PET-OMAD-S (machine-learned potential) gives AuIn2Sn2Sb (space group R-3m) a ΔEf of 0.0 eV atom⁻¹.
r²SCAN predicts that tetragonal ordered In0.75Ga0.25As (space group P-4m2) (under biaxial strain of +0.75% in the (110) plane) has a volume of 27 Å³/atom.
PET-OMAD-S (machine-learned potential) predicts that monoclinic ordered Pt3Si0.5Ge1.5 (space group C2/m) (uniaxially strained by -0.8% along [100]) has a volume of 16 Å³/atom.
r²SCAN gives tetragonal Ba2Sb (space group I4/mmm) a ΔEf of -1.1 eV atom⁻¹.
SevenNet-l3i5 (machine-learned potential) predicts that cubic ScIrCo4 (space group F-43m) (remark: without LO-TO splitting) has a highest Γ-point phonon frequency of 374 1/cm.
LDA predicts that orthorhombic CdSn3O4 (space group Amm2) (remark: doubtful: it includes the strain energy of another functional's geometry) has a ΔEf of -1.4 eV atom⁻¹.
r²SCAN+rVV10 gives monoclinic Ca3MoO6 (space group C2/m) a calculated band gap of 2.8 eV.
rVV10 gives TaNbSSe3 (space group P3m1) (remark: without LO-TO splitting) a highest Γ-point phonon frequency of 341 1/cm.
r²SCAN+SOC predicts that PdPtAuCu2 (space group Cm) (at 10 GPa) has a volume of 14 Å³/atom.
PET-OMat-S (machine-learned potential) predicts that tetragonal NbRu2 (space group I4/mmm) has a ΔEf of 0.0 eV atom⁻¹.
r²SCAN predicts that hexagonal Ag3Au (space group P63/mmc) has a calculated band gap of 0.0 eV.
r²SCAN predicts that ZrAgIn (space group Cmcm) has a density of states within about 0.4 eV of the Fermi energy of 0.643 states/eV per atom.
PET-OMAD-S (machine-learned potential) predicts that hexagonal La2CuZnSi2 (space group P-6m2) has a second-order elastic constant C44 of 44.69 GPa, a Poisson's ratio from the Hill-averaged bulk and shear moduli of 0.259, a polycrystalline longitudinal elastic wave velocity vl of 4.820 km s⁻¹, a transverse acoustic velocity vT in polycrystalline form of 2.749 km s⁻¹ and a Debye temperature derived from elastic moduli of 329.0 K.
SG4 predicts that trigonal Pd2Sn3 (space group P-3m1) has a volume of 21 Å³/atom.
PET-MAD-S 1.6+D3(BJ) (machine-learned potential) predicts that CdSnSb2 (space group I-42d) (-2.4% biaxial strain in the (100) plane) has a lowest optical-branch frequency at the BZ center (negative for an imaginary mode) of 35.65 1/cm.
GFN1-xTB (tight binding) gives rutile-type ruthenium(IV) oxide (under biaxial strain of -1.5% in the (110) plane) an energy relative to the unstrained structure of 5.232 meV/atom and an avg. in-plane stress (+ = tension) of -5.399 GPa.
WC predicts that NaZnCdGaO4 (space group I-4) (remark: doubtful: it relaxed to a cell whose proportions differ from the given one's by over 8%) has a ΔEf of -1.6 eV atom⁻¹.
optB86b-vdW predicts that trigonal zinc selenide (space group P3m1) has a calculated Eg^dir of 1.231 eV. Experimentally, ZnSe (cubic, F-43m) has a band gap of 2.6 eV.
HSE06 gives rhombohedral Ga6Si5 (space group R-3c) (same cell size and shape as Al6Si5) a calculated Eg^dir of 0.708 eV.
r²SCAN+D3(BJ) gives orthorhombic Li4CuAsBrCl (space group Imm2) a ΔEf of -1.1 eV atom⁻¹.
PBEsol predicts that monoclinic Ga2AlP2As (space group Cm) (uniaxially strained by +0.8% along [100]) (remark: without LO-TO splitting) has a highest Γ-point phonon frequency of 428 1/cm.
HSE12 gives CdGaAlSSe3 (space group P1) (-1% biaxial strain in the (001) plane) a calculated Eg^dir of 3.330 eV, an energy relative to the unstrained structure of 0.738 meV/atom and an avg. in-plane stress (+ = tension) of -0.473 GPa.
PBEsol predicts that tetragonal Ir2CuZn5 (space group I4/mmm) has a modulus of rigidity (Hill average) of 67.98 GPa, a Young's modulus E in the Hill approximation of 181.1 GPa, a second-order elastic constant C11 of 295.9 GPa, a second-order elastic constant C12 of 91.30 GPa, a second-order elastic constant C13 of 150.0 GPa and a second-order elastic constant C33 of 240.4 GPa.
mBEEF predicts that LiAuH2 (space group R-3m) (+1.5% uniaxial strain along [0001]) has an energy relative to the unstrained structure of -0.172 meV/atom and a σ (uniaxial, tension positive) of 1.072 GPa.
r²SCAN gives ZrS (space group P4/nmm) (-1% biaxial strain in the (001) plane) a unit-cell parameter a of 3.564 Å, a lattice constant c of 5.615 Å, a ρ_calc of 5.740 g/cc, an average nearest-neighbor distance of 2.607 Å, a distance from sulfur to the closest atom in its first coordination shell of 2.607 Å and a longest center-to-vertex distance in the S coordination polyhedron of 2.902 Å. Experimentally, unstrained ZrS (tetragonal, P4/nmm) has a = 3.55, c = 6.31 Å.
GFN1-xTB (tight binding) predicts that CGeSi4 (space group P3m1) has a volume of 19 Å³/atom.
PET-OMat-S (machine-learned potential) gives cubic ordered Ge0.875Si0.125 (space group P-43m) a ΔEf of 0.0 eV atom⁻¹.
PBEsol gives monoclinic Ca6Se3TeS2 (space group C2/m) (remark: without LO-TO splitting) a highest Γ-point phonon frequency of 255 1/cm.
WC gives rhombohedral PdNiF6 (space group R-3) ([0001]–[11-20] shear strain: +2.25%) a largest on-site spin moment of 1.563 μB, an energy relative to the unstrained structure of 1.071 meV/atom and a shearing stress of 1.326 GPa.
PBEsol predicts that tetragonal NbRh (space group P4/mmm) has a volume of 15 Å³/atom. As measured, it has a volume of 15.38 Å³/atom (diffraction).
OFR2 predicts that cubic tin disulfide (space group Pa-3) has a volume of 25 Å³/atom.
PBE0 predicts that orthorhombic bismuth phosphate (space group Cmcm) has a calculated band gap of 5.9 eV. As measured, BiPO4 (P21/c) has a band gap of 3.92 eV (powder, diffuse reflectance).